DFT-r2SCAN run on orthorhombic Ag2HfMoF12 [Cmmm, no. 65] (remark: doubtful: it includes the strain energy of another functional's geometry) finished: enthalpy of formation = -2.72 eV/atom
PET-OMat-S (machine-learned potential) run on cubic Cd3P2 [Ia-3, no. 206] finished: enthalpy of formation = -0.05 eV/atom; vs observed: Cd3P2 (P42/nmc): formation enthalpy = -100.9 kJ/mol (298 K)
r²SCAN+rVV10 run on Zr6CoGa2 [P-62m] (remark: doubtful: it includes the strain energy of another functional's geometry) finished: enthalpy of formation = -0.43 eV/atom
PBE+D3(BJ) run on monoclinic ZnHg5S6 [Pm, no. 6] finished: enthalpy of formation = -0.43 eV/atom
DFT-r2SCAN run on tetragonal BaIn2 [P4/nmm, no. 129] finished: enthalpy of formation = -0.60 eV/atom
MACE-MPA-0 (machine-learned potential) run on hexagonal HfSTe [P6_3mc, no. 186] (remark: doubtful: it includes the strain energy of another functional's geometry) finished: enthalpy of formation = -1.02 eV/atom
DFT-PBEsol run on cubic ordered Mo0.5W0.5Co2 [F-43m, no. 216] finished: enthalpy of formation = -0.02 eV/atom
PET-OMAD-S (machine-learned potential) run on trigonal PbHgSe2 [P3m1, no. 156] finished: enthalpy of formation = -0.23 eV/atom
MACE-MPA-0 (machine-learned potential) run on LiLaCu4Ge4 [P4mm] finished: enthalpy of formation = -0.28 eV/atom
DFT-PBE run on tetragonal CdIBr [P4/nmm, no. 129] finished: enthalpy of formation = -0.47 eV/atom
DFT-PBE run on NbMo3S8 [P-6m2] (remark: doubtful: it includes the strain energy of another functional's geometry) finished: enthalpy of formation = -0.91 eV/atom
rVV10 run on marcasite-type RuSb2 [Pnnm, no. 58] (remark: doubtful: it includes the strain energy of another functional's geometry) finished: enthalpy of formation = -0.14 eV/atom; vs observed: formation enthalpy = -50.4 kJ/mol (give or take 0.016, by direct synthesis calorimetry)
DFT-PBE run on TaSbS5 [I4mm] finished: enthalpy of formation = -0.17 eV/atom
DFT-PBE run on Sr3Zr2O7 [I4/mmm] finished: enthalpy of formation = -3.17 eV/atom
DFT-PBE run on tetragonal Ca2SbVO6 [I4/m, no. 87] finished: enthalpy of formation = -2.32 eV/atom
DFT (LDA) run on monoclinic YCN [C2/m, no. 12] (remark: doubtful: it includes the strain energy of another functional's geometry) finished: enthalpy of formation = -0.71 eV/atom
DFT-PBEsol run on MnFeCo6Si8 [R3] finished: enthalpy of formation = -0.68 eV/atom
DFT-PBEsol run on monoclinic TlNaH2O2 [Pm, no. 6] finished: enthalpy of formation = -1.06 eV/atom
DFT-PBEsol run on HfZrTi2O8 [Pmm2] finished: enthalpy of formation = -3.22 eV/atom
DFT-r2SCAN run on GaAl3O6 [Cm] (remark: doubtful: it includes the strain energy of another functional's geometry) finished: enthalpy of formation = -3.02 eV/atom
DFT-PBE run on tetragonal ordered SnCd0.5Zn0.5O2 [P4/mmm, no. 123] finished: enthalpy of formation = -0.87 eV/atom
DFT-r2SCAN run on PtGe3SSe3 [R3m] (remark: doubtful: it includes the strain energy of another functional's geometry) finished: enthalpy of formation = -0.07 eV/atom
r²SCAN+rVV10 run on rhombohedral ordered MnPS1.5Se1.5 [R3, no. 146] finished: enthalpy of formation = -0.62 eV/atom
PET-OMat-S (machine-learned potential) run on trigonal Fe3CoPt2 [P3m1, no. 156] finished: enthalpy of formation = 0.02 eV/atom